Simulation summary

Task: estimate the GLLB-SC result for orthorhombic ordered In$_{0.25}$Ga$_{0.75}$P$_{0.5}$As$_{0.5}$ (space group Pmm2, orthorhombic) (+0.5% (001) biaxial strain).
Answer: m$_h$* (harmonic average over directions) 0.165 m₀

Task: estimate the DFT (PBE) result for rhombohedral SnSSe (space group R3m, rhombohedral) (-0.8% uniaxial deformation along [1$\bar{1}$00]).
Answer: theoretical energy gap 0.51 eV
In experiments on SnSSe (alloy, P-3m1), the band gap is 1.59 eV (nanostructure, diffuse reflectance).

Q: What does DFT-LDA give for tetragonal SiGa (space group I$\bar{4}$m2, tetragonal) (constrained to the SiSn lattice)?
A: The theoretical energy gap is 0.00 eV.

Q: What does WC give for CdZn3S4 (space group Pm) (-2.4% biaxial strain in the (100) plane)?
A: The theoretical energy gap is 1.60 eV.
In experiments on Cd0.25Zn0.75S (alloy, P63mc), the band gap is 3.2 eV (film, optical absorption).

Task: estimate the rVV10 result for monoclinic ordered W$_{0.5}$Mo$_{0.5}$O$_3$ (space group Pm, monoclinic) (+1.2% uniaxial deformation along [010]).
Answer: lowest Γ-point phonon frequency excluding acoustic modes (imaginary reported as negative) 81.13 cm⁻¹

Q: What does DFT (PBE) give for rhombohedral Mg$_4$PdO$_6$ (space group R$\bar{3}$c, rhombohedral)?
A: The CBM effective mass is 0.57 m₀.

Q: What does PET-OMat-S+D3(BJ) (machine-learned potential) give for a two-dimensional crystal of PbZnSe$_2$ (both in-plane lattice constants changed by +4.5%)?
A: The E$_{strain}$ is 31.07 meV/atom and the average in-plane stress σ$_{2D}$ (+ tensile, − compressive) is 2.867 N/m.

Task: estimate the DFT (PBE) result for rhombohedral La$_2$GaYO$_6$ (space group R$\bar{3}$, rhombohedral) (remark: doubtful).
Answer: CBM effective mass 1.86 m₀

Task: estimate the DFT (PBEsol) result for rhombohedral CdGePSb (space group R3m, rhombohedral) (constrained to the CdGePAs lattice) (remark: doubtful).
Answer: electronic DOS in a window of about ±0.2 eV centered on the Fermi energy 0.512 states/eV per atom

Q: What does PBE+D3(BJ) give for trigonal TaMoS$_2$Te$_2$ (space group P3m1, trigonal) (+2.4% (0001) biaxial strain)?
A: The electronic DOS in a window of about ±0.2 eV centered on the Fermi energy is 0.548 states/eV per atom, the E$_{strain}$ is 13.41 meV/atom and the average of the two in-plane principal stresses (tension taken as positive) is 4.354 GPa.

Task: estimate the PBE+D3(BJ) result for CK$_4$PbS (space group No. 160).
Answer: m$_h$* (harmonic average over directions) 4.963 m₀

Q: What does DFT (PBE) give for tetragonal ordered Mg$_{0.5}$Cd$_{0.25}$Zn$_{0.25}$O (space group P4/mmm, tetragonal)?
A: The volume per atom is 11.2 A^3/atom.

Q: What does DFT-LDA give for a two-dimensional crystal of ZrMo$_2$O$_8$ (both in-plane lattice constants changed by +1%) (remark: doubtful)?
A: The m$_h$* (harmonic average over directions) is 5.438 m₀.

Q: What does DFT (PBE) give for cubic PtAg$_3$ (space group Pm$\bar{3}$m, cubic)?
A: The lowest Γ-point phonon frequency excluding acoustic modes (imaginary reported as negative) is 106.9 cm⁻¹.

Q: What does DFT (PBE) give for tetragonal CdSnN$_2$ (space group P$\bar{4}$m2, tetragonal) (constrained to the ZnSnN$_2$ lattice)?
A: The bulk modulus B$_0$ is 219 GPa.

Task: estimate the PET-MAD-S 1.6 (machine-learned potential) result for tetragonal CsGeClI$_2$ (space group P4/mmm, tetragonal).
Answer: ΔE$_f$ -1.20 eV atom⁻¹

Q: What does DFT (PBEsol) give for tetragonal Fe$_2$RhCo (space group P4/mmm, tetragonal)?
A: The electronic DOS in a window of about ±0.2 eV centered on the Fermi energy is 0.811 states/eV per atom, the Fermi-surface average of v$_F$ is 2.944 10⁵ m/s, the spin polarization near the Fermi level is -63.64 % and the max. atomic spin moment m$_s$ is 2.906 Bohr magnetons.

Q: What does HSE06+D3(BJ) give for Ge4SnSiN8 (space group R3m) (+1% biaxial strain in the (0001) plane, other dimensions held)?
A: The theoretical energy gap is 2.74 eV.

Task: estimate the r2SCAN meta-GGA result for cubic KNaO (space group F$\bar{4}$3m, cubic) (under an applied pressure of 20 GPa).
Answer: theoretical E$_g$ (direct) 4.044 eV

Q: What does PBE+D3(BJ) give for trigonal Mn$_2$Sb$_2$Te$_5$ (space group P$\bar{3}$m1, trigonal) (under uniaxial strain of +1.5% in the [11$\bar{2}$0] direction, other dimensions fixed)?
A: The net spin moment is 1.08 μB/atom.

Q: What does DFT (PBE) give for tetragonal CuBS$_2$ (space group I$\bar{4}$2d, tetragonal)?
A: The ΔE$_f$ is -0.35 eV atom⁻¹.

Q: What does SevenNet-0 (machine-learned potential) give for monoclinic Ti$_2$Mo$_9$Cu (space group C2/m, monoclinic) (remark: without LO-TO splitting)?
A: The ω$_{max}$(Γ) is 221 cm⁻¹.

Task: estimate the PBE0@PBE result for In2Ga2Se3Te (space group P3m1) (-1.6% biaxial strain in the (0001) plane).
Answer: theoretical E$_g$ (direct) 1.913 eV

Task: estimate the MACE-MPA-0 (machine-learned potential) result for hexagonal ordered In$_{0.25}$Ga$_{0.75}$N (space group P$\bar{6}$m2, hexagonal).
Answer: volume per atom 12.5 A^3/atom

Task: estimate the DFT (PBE) result for rhombohedral TlCrS$_2$ (space group R$\bar{3}$m, rhombohedral) (remark: not the ground state).
Answer: net spin moment 0.00 μB/atom
Measurements on TlCrS2 (phase not stated) find a saturation moment per atom of 0.497 μB (powder, 3 K).

Task: estimate the PET-OMat-S (machine-learned potential) result for TiVO4 (space group I-4m2) (+3.6% biaxial strain in the (001) plane).
Answer: E$_{strain}$ 21.26 meV/atom and average of the two in-plane principal stresses (tension taken as positive) 7.561 GPa

Task: estimate the PET-OMat-S (machine-learned potential) result for YFe4Al8 (space group I4/mmm) (+1.6% biaxial strain in the (001) plane).
Answer: volume per atom 15.0 A^3/atom

Q: What does HSE06@PBE give for Na6O2ClBr (space group P4/mmm)?
A: The theoretical energy gap is 3.45 eV.

Task: estimate the DFT-LDA result for Al4PAs3 (space group Cm) (on the lattice of Ga4PAs3).
Answer: theoretical E$_g$ (direct) 1.740 eV

Task: estimate the DFT-LDA result for monoclinic ordered In$_{1.5}$Al$_{0.5}$BN$_3$ (space group Cm, monoclinic).
Answer: ΔE$_f$ -0.53 eV atom⁻¹

Task: estimate the r2SCAN meta-GGA result for orthorhombic NbMo (space group Cmm2, orthorhombic) (-1.5% (001) biaxial strain).
Answer: longest center-to-vertex distance in the Mo coordination polyhedron 3.224 Å and lattice strain perpendicular to the (001) planes 1.643 %

Task: estimate the PBE+D3(BJ) result for B1 BaSe (under an applied pressure of 1.5 GPa).
Answer: theoretical E$_g$ (direct) 2.055 eV
Experimentally, BaSe (NaCl structure, Fm-3m) at ambient pressure has a smallest direct gap of 3.66 eV (2 K, at X).